DFT results

Crystal	Symmetry	Theory	Least direct gap in r2SCAN, from whose bands the model starts [eV]	measured
K₂PdCl₄ (potassium tetrachloropalladate(II))	P4/mmm, tetragonal	r²SCAN	1.77	optical gap = 1.83 eV (single crystal, 8 K, optical absorption)
Na₄HgP₂	R3̄m, rhombohedral	r²SCAN	1.52	-
HgCl·H2O	C2	r²SCAN	3.43	-
Cu₂Ga₂Se₃S	Fmm2, orthorhombic	r²SCAN	0.36	CuGaS0.5Se1.5 (alloy, I-42d): optical gap = 1.67 eV (absorption)
3R-tungsten diselenide	R3m, rhombohedral	r²SCAN	1.73	WSe2 (P63/mmc): smallest direct gap = 1.62 eV (300 K, piezoreflectance)
ZrSiS₄	C2/m, monoclinic	r²SCAN	1.43	-
CdClF	R3̄m, rhombohedral	r²SCAN	3.66	-
K₂HgSnS₄	I4̄2m, tetragonal	r²SCAN	2.37	-
Li2HgSiSe4	I-42m	r²SCAN	1.78	-
NaZn₄AsTe₃	P6₃mc, hexagonal	r²SCAN	1.69	-
InAl₂AsTe₃	Pmm2, orthorhombic	r²SCAN	0.86	-
cubic antiperovskite Rb₃OBr	-	r²SCAN	0.83	-
scheelite-type sodium perrhenate	-	r²SCAN	4.07	-
Cu₂Ga₂Te₃Se	C2, monoclinic	r²SCAN	0.64	-